Compound	Symmetry	System	Theory	Remark	Result	expt.
Sc5Fe2Cu	Fmmm	neutral Fe vacancy, 32-atom cell	vdW-DF-C09	-	DOS within ~0.4 eV of EF 1.110 states/eV per atom	-
Sr3In4O9	R32	-	N12	-	cell volume per atom 14.5 Å3/atom	-
ZrSe₂ (zirconium diselenide)	R3̄m	sheet, N = 4 layers	LDA	-	theoretical Eg^dir 1.009 eV	bulk ZrSe2 (P-3m1): smallest direct gap 1.61 eV
NiAgCu₂	I4/mmm	(100) facet, slab thickness = 5.6 Å	r2SCAN+rVV10	-	theoretical E_gap 0.00 eV	-
Zr4NbC2N3	R3m	Sn substituting for Zr (site 2 of 4), 6.25% Sn	r2SCAN+SOC	doubtful: the cells may differ in a second way, such as a distortion that only some of them made, so their differences needn't come from the stated change	DOS within ~0.4 eV of EF 0.251 states/eV per atom	-
HoH2O2Cl	P21/m	(010) surface, 3.6 Å film	SevenNet-l3i5 (machine-learned potential)	-	surface energy γ 0.27 J/m²	-
Ti₂CAs	R3̄m	(112̄0) facet, slab thickness = 9.5 Å	PET-OMAD-S (machine-learned potential)	-	surface energy γ 2.22 J/m²	-
B2 CoGa	Pm-3m	-	MS-PBEl	-	DOS within ~0.4 eV of EF 0.579 states/eV per atom	-
SrRuNiSi₂	I4̄m2	Cu on the Ni site, 1/5 substitution	r²SCAN	-	DOS within ~0.4 eV of EF 0.430 states/eV per atom	-
BSiPN₄	R3	neutral B vacancy defect, 56-atom host supercell	DD-r2SCANH	-	theoretical largest spacing between adjacent energy levels near the Fermi level 3.539 eV; theoretical energy gap between occupied and unoccupied states 2.586 eV; total spin moment per cell 3 Bohr magnetons; largest single-site spin moment (m_max) 0.570 Bohr magnetons	-
Ba3GeO5	P-43m	In substituting for Ge, 1 in 4	HSE06	doubtful: the run may have ended in a false, metastable or unconverged electronic or spin state	theoretical largest spacing between adjacent energy levels near the Fermi level 3.535 eV	-
Hf₂TiSe₄Te₂	C2/m	Y on the Hf site, 1/6 substitution	r2SCAN+D3(BJ)	-	DOS within ~0.4 eV of EF 0.226 states/eV per atom	-
chalcopyrite AGS	-	-	DD-r2SCANH	-	theoretical largest spacing between adjacent energy levels near the Fermi level 2.432 eV; theoretical energy gap between occupied and unoccupied states 2.432 eV	band gap 2.55 eV (chalcopyrite)
CuFeI4	C2	neutral I vacancy (site 2 of 2), 36-atom cell	HISS	-	theoretical energy gap between occupied and unoccupied states 1.788 eV; total spin moment per cell 1 Bohr magnetons; largest single-site spin moment (m_max) 3.943 Bohr magnetons	-
Sr₂Ag	C2/m	-	BEEF-vdW	-	DOS within ~0.2 eV of EF 0.762 states/eV per atom	-
Ga₃BN₂As₂	Cm	neutral Ga vacancy defect (site 2 of 3), 32-atom supercell, elemental reference states	PBEsol	-	energy of formation 2.29 eV	-